| compound | space group | case | functional | remark | result | expt. |
|---|---|---|---|---|---|---|
| trigonal cadmium(II) sulfide | P3m1, #156 | +3% biaxial strain in the (0001) plane | LDA | - | mean electron mass 0.08 electron masses | unstrained CdS (wurtzite, zincblende): electron mass = 0.21 m_e (300 K) |
| trigonal ordered In0.5Ga0.5N | P3m1, #156 | -1.5% biaxial strain in the (11-20) plane | GW (G₀W₀@LDA) | - | calculated band gap 0.89 eV | In0.5Ga0.5N (alloy, wurtzite, P63mc): band gap = 1.75 eV (film, 295 K, optical absorption) |
| rhombohedral iron palladium | R-3m, #166 | -3% biaxial strain in the (10-10) plane | WC | - | net moment 1.61 μB per atom | unstrained FePd (disordered fcc, Fm-3m): saturation moment per atom = 1.5 μB (298 K, atomically disordered) |
| orthorhombic PbSi2CGe2 | Imm2, #44 | - | optB86b-vdW | - | density of states within about 0.2 eV of the Fermi level 0.347 states/eV per atom | - |
| rhombohedral SrIn2TiO6 | R32, #155 | on the lattice of SrLa2TiO6 | AM05 | - | mean electron mass 0.45 electron masses | - |
| tetragonal LuYNi8B8 | P-4m2, #115 | - | PBE | - | lattice constant a 5.030 Å; lattice constant c 6.998 Å | - |
| tetragonal NaAlHf2O6 | P4/mmm, #123 | - | r2SCAN | doubtful | hole mass (harmonic mean over directions) 1.930 m_e | - |
| ScTaO4 | P21/c | -3.6% biaxial strain in the (001) plane, other dimensions held | optB88-vdW | doubtful | hole mass (harmonic mean over directions) 1.516 m_e | - |
| iridium | - | - | PBE | - | density of states within about 0.2 eV of the Fermi level 0.913 states/eV per atom; mean Fermi velocity 7.909 10⁵ m/s; shear modulus (Hill average) 232.3 GPa; Young's modulus (Hill average) 574.1 GPa; elastic constant C11 608.2 GPa; elastic constant C12 238.7 GPa | shear modulus = 221 GPa (fcc), Young's modulus = 517 GPa, C11 = 580 GPa (fcc, 298 K), C12 = 242 GPa (single crystal, 300 K) |
| rhombohedral ordered ZnS0.6Se0.4 | R3m, #160 | +4.5% shear strain between [11-20] and [1-100] | LDA | - | hole mass (harmonic mean over directions) 0.350 m_e | - |
| Sn4GePb7 | Cm | - | LDA | - | density of states within about 0.4 eV of the Fermi level 0.263 states/eV per atom | - |
| tetragonal ordered W0.5Mo0.5O3 | P4mm, #99 | at 3 GPa | LDA | - | volume 13.4 Å³ per atom | - |